| Formula | Space group | Case | Method | Remark | Result | observed |
|---|---|---|---|---|---|---|
| Au1 Sc5 | C2/m | - | HSE06 hybrid DFT | - | theoretical band gap 0.00 eV | - |
| ordered Cd0.875Hg0.125Te | P3m1 | - | PET-MAD-S 1.6 (machine-learned potential) | - | lowest optical phonon at the zone centre (negative if imaginary) 13.68 cm⁻¹; mean lattice thermal conductivity at 300 K 2.371 W/(m K); lattice thermal conductivity across the c axis at 300 K 2.435 W/(m K); lattice thermal conductivity along the c axis at 300 K 2.242 W/(m K); mean lattice thermal conductivity at 300 K with a single isotope of each element 2.391 W/(m K) | - |
| In1 Na3 P2 | Ibam | under biaxial strain of -1% in the (001) plane | DSH | - | theoretical smallest direct gap 1.837 eV | unstrained In1 Na3 P2 (P21/c): band gap = 1.37 eV (powder, UV-Vis reflectance) |
| As1 Cl4 F1 Fr2 O1 | I4mm | - | HSE06 hybrid DFT | without LO-TO splitting | highest zone-center phonon 867 cm⁻¹ | - |
| Bi1 I6 In2 Rb1 | R3 | - | DFT (PBEsol) | - | volume 46.2 Å³ per atom | - |
| Ga2MoWO8F2 | P-4m2 | -0.8% uniaxial strain along [100] | DFT (PBEsol) | - | volume 13.1 Å³ per atom | - |
| O2 Te1 | C2 | under biaxial strain of -1.5% in the (100) plane | r2SCAN+SOC | - | volume 15.8 Å³ per atom | unstrained O2 Te1 (P41212): volume = 14.70 Å³/atom (diffraction) |
| IrCu2Zn | I4/mmm | - | TM | - | density of states within about 0.2 eV of the Fermi level 0.601 states/eV per atom; mean Fermi velocity 4.005 10⁵ m/s | - |
| Cl4 Cs2 Rb1 Tl1 | I4/mmm | uniaxial strain ∥ [001]: +2% | HSE06 hybrid DFT | without LO-TO splitting | highest zone-center phonon 126 cm⁻¹ | - |
| Cd1 Pd1 | P4/mmm | - | DFT (PBEsol) | - | density of states within about 0.2 eV of the Fermi level 0.244 states/eV per atom; mean Fermi velocity 11.10 10⁵ m/s; Drude plasma energy (mean over directions) 7.067 eV; Drude plasma energy (in the basal plane) 6.200 eV; Drude plasma energy (along c) 8.541 eV; resistivity times mean free path, ρλ (mean over directions) 11.61 10⁻¹⁶ Ω m² | - |
| Ta2NbRu6Pt3 | C2/m | at 4 GPa | HSE06 hybrid DFT | - | volume 14.4 Å³ per atom | - |
| Hf3 In1 Zn2 | P4/mmm | - | HSE06 hybrid DFT | - | density of states within about 0.2 eV of the Fermi level 0.628 states/eV per atom | - |
| O4 Zn2 Zr1 | Pbam | - | MS1 | - | theoretical band gap 3.07 eV | - |
| As1 B4 P1 Sb2 | R3m | - | PET-OMAD-S+D3(BJ) (machine-learned potential) | - | lowest optical phonon at the zone centre (negative if imaginary) 74.86 cm⁻¹ | - |
| TaNb3Ni2 | Fmm2 | on the lattice of TaW3Ni2 | SevenNet-l3i5 (machine-learned potential) | without LO-TO splitting | highest zone-center phonon 392 cm⁻¹ | - |
| Cl4 O1 W1 | I4 | under biaxial strain of -1% in the (001) plane | HSEsol | - | theoretical smallest direct gap 2.926 eV | - |
| ordered In0.5Ga0.5Ni | P4/mmm | - | DFT (PBEsol) | - | elastic Debye temperature 331.6 K | - |
| Cs1 I3 Rb2 | P-3m1 | - | PET-OMAD-S (machine-learned potential) | without LO-TO splitting | highest zone-center phonon 85 cm⁻¹ | - |
| Na1 O2 Rb1 Zn1 | I4mm | - | r2SCAN+D3(BJ) | doubtful | hole mass (harmonic mean over directions) 2.025 m_e | - |
| FeGa2Te4 | P-42m | -3.6% uniaxial strain along [001], other dimensions held | DFT (PBEsol) | not the ground state; without LO-TO splitting | highest zone-center phonon 241 cm⁻¹ | - |
| As1 Co2 Si1 Y1 | I4mm | - | r2SCAN+rVV10 | - | formation energy -0.80 eV per atom | - |
| BaZnIn3 | I4mm | - | MS1 | - | volume 27.3 Å³ per atom | - |
| Al1 Pt1 Ta1 | I4mm | - | rev-vdW-DF2 | - | volume 15.7 Å³ per atom | - |
| MoSi2-type HfPd2 | - | - | N12 | - | volume 16.6 Å³ per atom | - |